First-principles data

Within PET-MAD-S 1.6 (machine-learned potential), rutile tungsten dioxide (remark: without LO-TO splitting) is found to have a highest optical phonon frequency at Γ of 742 cm^-1.

Within GFN1-xTB (tight binding), Ga2AlAs3 [Imm2] (remark: without LO-TO splitting) is found to have a highest optical phonon frequency at Γ of 325 cm^-1.

MgPb2Zn5Te8 [P3m1] was studied in PET-MAD-S 1.6 (machine-learned potential) (remark: without LO-TO splitting), where its highest optical phonon frequency at Γ equals 266 cm^-1.

HgSe2Sn [Cm, monoclinic] was studied in PBE+D3(BJ) (remark: without LO-TO splitting), where its highest optical phonon frequency at Γ equals 207 cm^-1.

Within r²SCAN, MoNi6Si6 [P6/mmm, hexagonal] (remark: without LO-TO splitting) is found to have a highest optical phonon frequency at Γ of 477 cm^-1.

trigonal selenium was studied in GGA-PBEsol (remark: without LO-TO splitting), where its highest optical phonon frequency at Γ equals 201 cm^-1. In the lab, Se (P3221) shows a highest zone-centre phonon of 236 cm⁻¹ (chain-structured selenium, powder, Raman spectroscopy).

AlGaInSb3 [P3m1, trigonal] (+0.5% biaxial strain in the (0001) plane) was studied in GGA-PBE (remark: without LO-TO splitting), where its highest optical phonon frequency at Γ equals 301 cm^-1.

Within PET-MAD-S 1.6 (machine-learned potential), Ga3NPAs [P3m1] (remark: without LO-TO splitting) is found to have a highest optical phonon frequency at Γ of 587 cm^-1.

Cd2O7Zn5 [R3m, rhombohedral] was studied in MACE-MPA-0 (machine-learned potential) (remark: without LO-TO splitting), where its highest optical phonon frequency at Γ equals 547 cm^-1.

Within PBE+D3(BJ), ordered MoS1.5Se0.5 [P3m1, trigonal] (+3% uniaxial strain along [1-100]) (remark: without LO-TO splitting) is found to have a highest optical phonon frequency at Γ of 455 cm^-1.

Within PET-OMat-S (machine-learned potential), CdKNbO6W [F-43m, cubic] (remark: without LO-TO splitting) is found to have a highest optical phonon frequency at Γ of 753 cm^-1.

CdZn3STe3 [Pmm2] was studied in Stillinger-Weber (force field) (remark: without LO-TO splitting), where its highest optical phonon frequency at Γ equals 407 cm^-1.

GaAlPN [Pmm2] was studied in DFT-LDA (remark: without LO-TO splitting), where its highest optical phonon frequency at Γ equals 592 cm^-1.

MgN2Pb [P3m1, trigonal] (at 12 GPa) was studied in PW91 (remark: without LO-TO splitting), where its highest optical phonon frequency at Γ equals 600 cm^-1.

ordered GaP0.8As0.2 [R3m, rhombohedral] was studied in GFN1-xTB (tight binding) (remark: without LO-TO splitting), where its highest optical phonon frequency at Γ equals 341 cm^-1.

RuPt [P4/mmm] (on the lattice of FeRu) was studied in MACE-MPA-0 (machine-learned potential) (remark: without LO-TO splitting), where its highest optical phonon frequency at Γ equals 288 cm^-1.